trigonal ordered MoSe₀.₂₅Te₁.₇₅ [P3m1, no. 156], biaxially strained by +1% in the (0001) plane by rev-vdW-DF2 => calculated direct band gap 0.575 eV
Mg4GeBr4 [P-43m] by PET-OMat-S (machine-learned potential) (remark: without LO-TO splitting) => ω_max(Γ) 253 1/cm
orthorhombic CSi₅ [Imm2, no. 44] by PET-OMAD-S (machine-learned potential) => ΔHf 0.10 eV/atom
monoclinic ferrous chloride [C2/m, no. 12], uniaxial [010] strain of +1.5% by rev-vdW-DF2 (remark: not the ground state) => unit-cell parameter a 6.190 Å, cell length b 3.495 Å, unit-cell parameter c 6.103 Å, density ρ 3.385 g/cm3, nearest-neighbor distance averaged over all atoms 2.455 Å, distance from chlorine to the closest atom in its first coordination shell 2.455 Å; vs measured: unstrained FeCl2 (CdCl2 type, R-3m): density = 3.16 g/cm³ (artificial material)
Sc2CH2 [I-4m2] by rSCAN => hole effective mass (harmonic mean over directions) 0.556 m_e
HfTiVN3 [P3m1] by rSCAN (remark: doubtful: it includes the strain energy of another functional's geometry) => ΔHf -1.71 eV/atom
rhombohedral perovskite potassium niobate by r2SCAN => mean atomic volume 13.0 Å3/atom; vs measured: KNbO3 (P4mm): volume = 12.98 Å³/atom (diffraction)
hexagonal LaYRh₆Ga₄ [P6/mmm, no. 191] by WC => calculated electronic band gap 0.00 eV
cubic tetrairon nitride [Pm-3m, no. 221], uniaxial strain ∥ [001]: +1%, transverse dimensions constant by rSCAN => average DOS within approximately ±0.2 eV of the Fermi level 0.589 states/eV per atom, spin polarization P close to the Fermi level -70.32 %, largest local spin magnetic moment μ_spin 3.048 μ_B; vs measured: unstrained Fe4N (fcc, Pm-3m): ordered moment = 2.98 μB (for Fe, 300 K, one of two Fe sublattices)
tetragonal ScGa₂AlN₄ [P-42m, no. 111], 4 GPa by PBEsol => mean atomic volume 11.6 Å3/atom
monoclinic Zr₂CN [C2/m, no. 12] by TPSS => average DOS within approximately ±0.2 eV of the Fermi level 0.257 states/eV per atom
Pb3STe2 [I4/mmm], +0.8% biaxial strain in the (001) plane by r2SCAN => mean atomic volume 32.8 Å3/atom
tetragonal ordered AlP₀.₇₅As₀.₂₅ [I-42m, no. 121], biaxially strained by +1% in the (001) plane by PBEsol => minimum optical phonon frequency ω_min at the Γ point (imaginary modes negative) 121.5 1/cm
BiSb₃Se₂Te₄, 2D sheet by HSE06@PBE => calculated direct band gap 1.328 eV
rutile titanium dioxide by PBE => calculated electronic band gap 1.85 eV; vs measured: band gap = 3.01 eV (rutile)
trigonal In₃GaTe₂Se₂ [P3m1, no. 156], biaxially strained by +1% in the (0001) plane by PBE+rVV10L => calculated electronic band gap 0.00 eV
orthorhombic ZrVW [Imma, no. 74], biaxially strained by -1.5% in the (001) plane by PBEsol => average DOS within approximately ±0.2 eV of the Fermi level 1.071 states/eV per atom, E_strained − E_unstrained 5.424 meV per atom, average in-plane stress (tensile positive) -3.520 GPa
monoclinic VPtSe₂Te₂ [P2/m, no. 10] by LDA => average DOS within approximately ±0.2 eV of the Fermi level 0.520 states/eV per atom, spin polarization P close to the Fermi level 41.16 %, largest local spin magnetic moment μ_spin 1.197 μ_B
cubic CsRbTiCl₆ [F-43m, no. 216] by PBE => calculated direct band gap 2.238 eV
tetragonal KLaRu₂O₆ [P4/mmm, no. 123] by PBE => average DOS within approximately ±0.2 eV of the Fermi level 0.700 states/eV per atom, spin polarization P close to the Fermi level 11.79 %, largest local spin magnetic moment μ_spin 0.326 μ_B
trigonal Sc₂GaN₃ [P-3m1, no. 164], uniaxial [11-20] strain of -2.4% by PBEsol => E_strained − E_unstrained 6.816 meV per atom, longitudinal stress in uniaxial tension (+) or compression (−) -8.684 GPa
wurtzite magnesium telluride by MACE-MPA-0 (machine-learned potential) => elastic stiffness c44 10.37 GPa, Poisson's ratio (Hill) 0.342, longitudinal wave speed cL in a polycrystal 3.720 km s⁻¹, speed of sound (shear waves, polycrystal) 1.821 km s⁻¹, elastic Debye temperature θD 187.1 K
MgCdTe2 [P4/mmm], -1.5% uniaxial strain along [001] by LDA => minimum optical phonon frequency ω_min at the Γ point (imaginary modes negative) 23.44 1/cm
HfMoCN [R3m] by r2SCAN => mean atomic volume 11.1 Å3/atom